Simulation summary

With HSE06, we obtain for PdFe8 in I4/mmm a computed band gap of 0.0 eV.

Calculations on Heusler ScNi2Sn in Fm-3m with LAK yield a volume of 16 Å³/atom. Experiment gives it a volume of 15.10 Å³/atom (diffraction).

Calculations on Zr4S5Te3 in P3m1 with rVV10 yield a bulk modulus of 34 GPa.

With r²SCAN, we obtain for Zn7STe6 in R-3m a lowest optical phonon at the zone centre (negative if imaginary) of -122.1 cm⁻¹.

Calculations on famatinite Cu3SbS4 with r²SCAN yield a volume of 19 Å³/atom. In the lab, Cu3SbS4 (I-42m) shows a volume of 19.55 Å³/atom (diffraction).

With DD-RSH-CAM, we obtain for NaO2Cl in C2/c (-0.5% uniaxial strain along [001]) a computed band gap of 7.3 eV.

Calculations on YAg2Si2 in I4/mmm with HSE06 (remark: without LO-TO splitting) yield a top optical phonon of 488 cm-1.

Calculations on Sn3GeO8 in P-4m2 (-2% biaxial strain in the (110) plane) with r2SCAN+D3(BJ)-ATM yield a static permittivity of 15.

With PBEsol+D3(BJ), we obtain for K2Li4BiSb in Pmm2 (remark: doubtful: it relaxed to a cell whose proportions differ from the given one's by over 8%) a volume of 25 Å³/atom.

Calculations on MgLa4Zn in P4/mmm with PET-MAD-S 1.6 (machine-learned potential) yield an energy of formation of -0.1 eV/atom.

Calculations on CuHg2GaTe2S2 in C2 with LDA yield a highest zone-centre vibration of the computed cell of 320.4 cm⁻¹.

Calculations on Ni2AgCuIn2 in P3m1 (-3% biaxial strain in the (11-20) plane) with r²SCAN yield a strain normal to the (11-20) plane of 3.006 %.

Calculations on BeLi2Br4 in I-42m with PBEsol yield an elastic constant C33 of 22.20 GPa, an elastic constant C44 of 9.04 GPa, a Poisson's ratio (Hill average) of 0.325, a longitudinal speed of sound in a polycrystal of 2.622 km/s, a transverse speed of sound in a polycrystal of 1.336 km/s and an elastic Debye temperature of 150.9 K.

Calculations on Mg3HgO4 in P-6m2 with CAM-B3LYP yield a computed smallest direct gap of 4.063 eV.

With PET-MAD-S 1.6 (machine-learned potential), we obtain for BaMgAsH in P3m1 a volume of 23 Å³/atom.

With DSH, we obtain for SrCdBiF in P4/nmm (-2% uniaxial strain along [110]) a computed band gap of 1.0 eV.

With HSE06, we obtain for MgHfIrZn in F-43m an elastic constant C44 of 83.84 GPa, a Poisson's ratio (Hill average) of 0.333, a longitudinal speed of sound in a polycrystal of 4.300 km/s, a transverse speed of sound in a polycrystal of 2.150 km/s and an elastic Debye temperature of 281.4 K.

Calculations on AgScTe2 in P-4m2 with PBEsol (remark: without LO-TO splitting) yield a top optical phonon of 232 cm-1.

With LDA, we obtain for Hf2N2Se in P-3m1 an energy of formation of -1.9 eV/atom.

With r2SCAN+SOC, we obtain for ZnTiPt6 in P4/mmm a density of states within about 0.2 eV of the Fermi level of 0.641 states/eV per atom.

Calculations on PdCuO2 in R-3m with PBEsol+SOC yield a density of states within about 0.2 eV of the Fermi level of 0.799 states/eV per atom.

Calculations on ilmenite lithium metaniobate (+1% biaxial strain in the (11-20) plane) with HSE06 yield a computed smallest direct gap of 5.582 eV, an energy relative to the unstrained cell of 0.991 meV/atom and a mean in-plane stress, positive in tension of 1.416 GPa. In experiments on unstrained LiNbO3 (R3c), the smallest direct gap is 4.0 eV (single crystal, 298 K, direct transition).

With r²SCAN, we obtain for Heusler VNi2Sn an energy of formation of -0.1 eV/atom.

With HSE06, we obtain for K2CdBr2Cl2 in C2/m (remark: doubtful: the cell and its end members may not have kept one structure) an energy of mixing from K2CdBr4 and K2CdCl4 in the C2/m structure of 0.811 meV/atom.